First-principles data

1. Se2S7 (P1): PBEsol+D3 (remark: doubtful) mean electron effective mass 1.31 m_e
2. ordered Ge0.5Si0.5O2(100) surface (Pmn21), film thickness 5.5 Å: PBE0@PBE theoretical band gap 5.7 eV
3. AgPtCu (P3m1): DFT-PBEsol lattice constant a 2.737 Å, lattice constant c 6.639 Å
4. In4Al2As3Sb3 (Cm): PET-MAD-S 1.6 (machine-learned potential) shear modulus (Hill average) 24.85 GPa, Young's modulus (Hill average) 64.16 GPa
5. B2 IrAl: PET-OMAD-S (machine-learned potential) formation energy -0.9 eV/atom; vs experiment: formation enthalpy = -185.5 kJ/mol (powder, direct synthesis calorimetry)
6. κ-Fe3AlC (Pm-3m): DFT-PBEsol (remark: doubtful) lattice constant a 3.692 Å, mean distance to the nearest neighbour 1.999 Å, mean distance from Al to its 12 nearest neighbours 2.610 Å; vs experiment: a = 3.758 Å (CaTiO3 type)
7. MoW2S3Te3, 2D slab: PET-OMAD-S (machine-learned potential) (remark: doubtful: the cell and its end members may not have kept one structure) energy of mixing from WSTe and MoSTe as such sheets -2.150 meV/atom
8. PbCdS2(11-20) surface (R-3m), film thickness 6.0 Å: HSE06@PBE ionization energy 5.0 eV
9. SnGeO4 (Cmmm), neutral Sn vacancy, 24-atom cell: DFT-PBEsol largest spin moment on one atom 0.465 μB
10. ordered Mg0.5Zn0.5O (P3m1), Ga dopant on a Zn site, 1/9 substitution: vdW-DF-cx theoretical widest gap near the Fermi level 1.639 eV, theoretical gap between filled and empty levels 0.000 eV; vs experiment: Mg0.5Zn0.5O (alloy): band gap = 4.5 eV (film)
11. β-GaS, neutral Ga monovacancy, 32-atom simulation cell, Ga-rich chemical potentials: PBEsol+D3(BJ) (remark: doubtful: it includes the strain energy of another functional's geometry) formation energy 3.7 eV
12. CoPAs2Cl2 (C2), 2D slab, 1-layer slab: rev-vdW-DF2 electron affinity 5.0 eV
13. Rh, (111) film, about 11 Å thick: PW91 density of states within about 0.2 eV of the Fermi level 1.524 states/eV per atom
14. CuPt-ordered Ga0.5Al0.5As(11-20) surface, film thickness 4.0 Å: HSE06@PBE ionization energy 5.8 eV
15. Na2CoRuO4 (C2/m): DFT-r2SCAN largest spin moment on one atom 2.694 μB
16. CoCu(10-10) surface (P63/mmc), film thickness 8.6 Å: DFT-PBE surface energy 1.8 J/m2